Ga4AlAs3Sb2 [Imm2, #44], -0.75% equibiaxial strain in (100) by DFT (r2SCAN) -> cell volume per atom 24.8 Å^3/atom
MgCdSe2 [C2/m] by DFT (LDA) -> cell volume per atom 21.1 Å^3/atom
WAs [Pnma, #62], +3% equibiaxial strain in (001) by DFT (PBEsol) -> cell volume per atom 16.5 Å^3/atom
LiZn2AlSe4 [I-4, #82] by PET-MAD-S 1.6 (machine-learned potential) -> cell volume per atom 22.7 Å^3/atom
Os3O6Br5Cl [Fmm2], +2% uniaxial strain along [100] by r2SCAN+D3(BJ) -> cell volume per atom 20.5 Å^3/atom
Ge2Se5 [C2/m] by SCAN -> cell volume per atom 25.8 Å^3/atom
NiAs-type scandium monotelluride [P63/mmc, #194] by MS0 -> cell volume per atom 25.7 Å^3/atom
PdNi2BiIn6 [Pm, #6] by SevenNet-0 (machine-learned potential) -> cell volume per atom 22.1 Å^3/atom
C12H4Br4O2 [P21/c, #14], at p = 4 GPa by HSE06+D3(BJ) -> cell volume per atom 12.2 Å^3/atom; vs expt.: C12H4Br4O2 (P21/c) at ambient pressure: volume = 14.55 Å³/atom (100 K, diffraction)
Cd4SnSe5 [I4/mmm, #139] by MACE-MPA-0 (machine-learned potential) -> cell volume per atom 24.4 Å^3/atom
GeSi13 [Cm], at 0.5 GPa by DFT (PBEsol) -> cell volume per atom 20.1 Å^3/atom
C2H6Cd [P21/c, #14] by PET-OMat-S+D3(BJ) (machine-learned potential) -> cell volume per atom 10.2 Å^3/atom; vs expt.: volume = 11.16 Å³/atom (150 K, diffraction)
Sc4SnAsTe2 [P2/m, #10] by DFT (PBEsol) -> cell volume per atom 23.4 Å^3/atom
CdZrF6 [P-31c], -0.5% biaxial strain in the (0001) plane by DFT (PBEsol) -> cell volume per atom 16.2 Å^3/atom
Li6UO6 [R-3m], +1% biaxial strain in the (0001) plane by DFT (PBEsol) -> cell volume per atom 11.6 Å^3/atom; vs expt.: unstrained Li6UO6 (R-3m): volume = 11.35 Å³/atom (diffraction)
PdAu6In2 [C2/m, #12] by SevenNet-l3i5 (machine-learned potential) -> cell volume per atom 18.6 Å^3/atom